Na₂ZrSeO₆ (space group R-3, no. 148), +2% biaxial strain in the (0001) plane; r²SCAN; atomic volume: 11.3 Å^3/atom
C₂H₁₂B₂N₂ (space group P2₁/c, no. 14), at 4 GPa; r2SCAN+D3(BJ); atomic volume: 6.1 Å^3/atom [experiment: C2H12B2N2 (P21/c) at ambient pressure: volume = 7.55 Å³/atom (100 K, diffraction)]
ZrNb₃Fe (space group R3m, no. 160); PBEsol; atomic volume: 16.5 Å^3/atom
Sc₄ZrNi₅ (space group P4/mmm, no. 123); MACE-MPA-0 (machine-learned potential); atomic volume: 16.2 Å^3/atom
PtCu₅Al₄ (space group P3m1, no. 156); SevenNet-l3i5 (machine-learned potential); atomic volume: 13.8 Å^3/atom
magnesium scandium selenide (space group I-4, no. 82); LAK; atomic volume: 30.3 Å^3/atom
In3Ga2NAs4 (space group Cm); PBEsol+D3; atomic volume: 23.0 Å^3/atom
In₆GaBi (space group P4/mmm, no. 123), +3% biaxial strain in the (100) plane; r²SCAN; atomic volume: 26.5 Å^3/atom